Simulation summary

compound  space group  case  theory  result  lab value
YRh2Si2  I4/mmm  -  PBEsol  resistivity at 300 K 17.3 μΩ cm  -
NaPdGe  P4/nmm  -  r2SCAN  density 5.38 g/cm³; energy above competing phases -6 meV/atom; cohesive energy 3.41 eV/atom; states at Fermi level 0.31 per eV per atom  -
BaSrNi4P4  P4/mmm  -  r2SCAN  density 5.52 g/cm³; energy above competing phases 2 meV/atom; cohesive energy 4.48 eV/atom; states at Fermi level 0.63 per eV per atom  -
V2Pd  P4/nmm  wavelength: 633, thickness: 10  PBEsol, from the optical spectrum  plasma energy of the free electrons 4.53 eV  -
Be2TaN3  P-3m1  -  HSE06  calculated least direct gap 2.44 eV  -
RbInH4  I41/a  -  r²SCAN+rVV10  magnetic moment 0.00 μB/atom  -
Re2Al  I4/mmm  -  r2SCAN  formation energy -0.30 eV/atom  -
LiSrP  P4/nmm  -  r²SCAN+rVV10  calculated band gap 1.16 eV  -
CsCl-type SmTl  -  -  PBEsol, at 300 K with vibrations  volume at 300 K with vibrations by PBEsol 27.64 Å³ per atom  volume = 28.09 Å³/atom (diffraction)
LiMg3InAl  P4mm  -  PBEsol  phonon-limited resistivity at 300 K along the best direction 7.46 μΩ cm; ratio of the highest to the lowest resistivity by direction 1.70; phonon-limited resistivity at 77 K by Ziman's formula 1.45 μΩ cm; rise of the phonon-limited resistivity with temperature at 300 K 0.36 % per K; Drude lifetime of the electrons at 300 K 10.9 fs; plasma energy in PBEsol 7.21 eV  -
Ca2SnS4  Ama2  -  DD-RSH-CAM with spin-orbit coupling  calculated band gap 4.15 eV  Ca2SnS4 (orthorhombic): band gap = 2.32 eV
Cs2NaAlSb2  Ibam  -  r2SCAN  volume 37.5 Å³/atom  -